Computed values

Crystal & Space group & Method & Remark & Formation energy per atom [eV per atom] & experimental value \\
\hline
orthorhombic CsRbPdBr$_5$F & Imm2 & r2SCAN & - & -1.44 & - \\
tetragonal ordered Cd$_{0.5}$Zn$_{1.5}$OTe & P$\bar{4}$m2 & PBE & - & -0.68 & - \\
tetragonal ordered EuS$_{0.5}$Te$_{0.5}$ & P4/mmm & PBE & - & -1.82 & - \\
MoO3-II & P21/m & rev-vdW-DF2 & - & -2.08 & MoO3 (orthorhombic MoO3 type, Pnma): formation enthalpy -180.3 kcal/mol (298 K) \\
tetragonal NaBaZrBiO$_6$ & P4/nmm & PBE & - & -2.20 & - \\
rhombohedral YMo$_6$S$_8$ & R$\bar{3}$ & LAK & doubtful: it includes the strain energy of another functional's geometry & -1.02 & - \\
Al2Ga2SiO8 & C2/m & PBEsol & - & -2.60 & - \\
SnSi3O8 & R3m & PBEsol & - & -2.38 & - \\
monoclinic GeSi$_2$N$_4$ & Pm & PET-OMat-S+D3(BJ) (machine-learned potential) & - & -0.91 & - \\
IrO6Sr2Zr & P4/mmm, No. 123 & SevenNet-0 (machine-learned potential) & - & -2.39 & - \\
hexagonal TaCrN$_2$ & P$\bar{6}$ & PBEsol & - & -0.79 & - \\
orthorhombic La$_2$AlTaO$_7$ & Cmmm & r2SCAN & - & -3.03 & - \\
monoclinic ordered ZnIn$_{0.5}$Al$_{1.5}$O$_4$ & Cm & MACE-MPA-0 (machine-learned potential) & - & -2.28 & - \\
cubic lanthanum orthoferrite (LaFeO$_3$) & Pm$\bar{3}$m & PBEsol & - & -2.50 & LaFeO3 (Pnma): formation enthalpy -1351 kJ/mol (compiled experimental thermochemistry) \\
Ca2SbPO6 & Fm-3m & PBE & - & -1.98 & - \\
orthorhombic ordered Ge$_{0.5}$Si$_{0.5}$PCl & Pmm2 & r2SCAN+D3(BJ) & - & -0.05 & - \\
Cu6CSe & P-6m2 & r2SCAN & doubtful: it includes the strain energy of another functional's geometry & 0.54 & - \\
cubic LaOs$_4$Bi$_{12}$ & Im$\bar{3}$ & AM05 & doubtful: it includes the strain energy of another functional's geometry & 0.17 & - \\
hexagonal MnPd & P$\bar{6}$m2 & RPBE & not the ground state & -0.12 & - \\
trigonal TiHfNbN$_3$ & P3m1 & BLYP & doubtful: it includes the strain energy of another functional's geometry & -1.60 & - \\
orthorhombic Gd$_3$Au$_3$Ga$_8$ & Immm & PBE+U & - & -0.54 & - \\
trigonal TaSnS$_4$ & P$\bar{3}$m1 & PBE+D3(BJ) & - & -0.79 & - \\
trigonal ordered HgS$_{0.25}$Se$_{0.25}$Te$_{0.5}$ & P3m1 & PET-OMAD-S (machine-learned potential) & - & -0.14 & - \\
tetragonal ordered Hg$_{0.5}$Cd$_{0.5}$Se$_{0.5}$Te$_{0.5}$ & I$\bar{4}$m2 & PBEsol & - & -0.31 & - \\